At the r²SCAN level, Ti₃Cd₂ in P-3m1 (remark: the magnetic order is undecided) shows a maximum local moment m_max of 0.45 μB, a magnetization of 0.00 T, a magnitude of the spin polarization at the Fermi level of 0.0 % and a lowest energy among non-FM spin configurations, referenced to FM of -4 meV per magnetic atom. According to HSE, BaAl₂Te₄ in P4/nbm has a theoretical smallest valence-to-conduction band separation at the same k-point of 2.26 eV. At the vdW-DF3-opt2 level, LuSeI in Pmmn shows an interlayer slip barrier per unit area of 5.13 meV Å⁻². According to our DFT code (PBE), the −1% strained Cu₃Au/Ru(0001) surface at 100 Pa and 150 °C (remark: counted from water less hydrogen) has an energy of O(ads) of 1.07 eV. At the GGA-PBE level, the (111) surface of AgAuCd2 in Fm-3m shows a γ_surf of 0.76 J/m². At the DFT code (PBE) level, Cu Σ5(210) with O and Y shows a work of separation (WoS) of 1.49 J/m², a grain-boundary segregation energy E_seg of -2.48 eV per solute and a grain-boundary expansion eGB of 1.38 Å. According to HSE, RbLiS in P4/nmm has a theoretical band gap of 3.95 eV. According to r²SCAN+rVV10, ZnAl₂Se₄ in I-4 has a heat of formation of -0.98 eV atom⁻¹. At the r²SCAN level, Ge: germanium with 4 O and 1 Sn added, and 1 Ge removed, structure 14b71f shows an E_rel (start = 0) of -1.89 eV. At the VASP (PBEsol with hybrid band edges) level, Ge, doped with 10^20.37 cm⁻³ Ga, grown at 900 °C shows a log10 of the hole concentration in cm⁻³ of 20.37 and an acceptor level measured from the valence-band edge of 0.00817 eV. According to r²SCAN, ReRu₃Si₂ in P4/mmm has an atomic volume of 12.9 A^3/atom. At the GGA-PBE level, B2 ScIr in Pm-3m shows a heat of formation of -1.02 eV atom⁻¹. Experiment gives it a formation enthalpy of -179.4 kJ/mol (powder, direct synthesis calorimetry). According to r²SCAN's harmonic phonons, Li₃OBr antiperovskite has a fixed-lattice zero-point renormalisation (ZPR) of the bandgap using r2SCAN phonons of -375 meV and a band gap renormalization at room temperature (fixed lattice, r2SCAN phonons) of -451 meV. At the r²SCAN level, PaUAs4 in P21/m (remark: the magnetic order is undecided) shows a net magnetization of 0.00 μB per atom. According to r²SCAN, Na₃VO₄ in Pmn2₁ has a self-trapping energy of the electron polaron of 0.92 eV and an electron polaron level depth (E_CBM − ε_pol) of 1.98 eV. At the VASP (PBE, half hole) level, the Si(NH)–O–Si(O) dimer capped with H on the left and OCH₃ on the right shows a N 1s CLS of -1.72 eV and a Si 2p CLS (right atom) of 2.06 eV. At the VASP (PBE) level, (111)-oriented silicon with 66.7% H and 33.3% Cl surface coverage at +0.7% strain shows a grafting energy of -0.219 eV per site, an IP of 5.16 eV and a surface electron affinity of 4.63 eV. At the HSE level, KSb₄F₁₃ in I-4 shows a theoretical band gap of 6.12 eV. At the r²SCAN level, Na₃PO₄ in P-42₁c shows a mass density of 2.84 g/cc, an energy above the convex hull of competing phases of 36 meV/atom and an energy of cohesion of 4.58 eV atom⁻¹. At the r²SCAN+rVV10 level, YTe₅ in Cmcm shows an atomic volume of 35.9 A^3/atom. At the HSE level, Ga4SbAs3 in I-42m shows a theoretical band gap of 1.08 eV. In the lab, GaAs0.75Sb0.25 (alloy, F-43m) shows a band gap of 1.08 eV (film, 300 K, photoemission). According to r²SCAN, ScMg₂ in P6₃/mmc (remark: the magnetic order is undecided) has a net magnetization of 0.00 μB per atom. At the r²SCAN level, Y₃CNF₂ in R3m shows a heat of formation of -2.46 eV atom⁻¹. At the r²SCAN level, ThCu₂Sn₂ in P4/nmm shows a heat of formation of -0.37 eV atom⁻¹.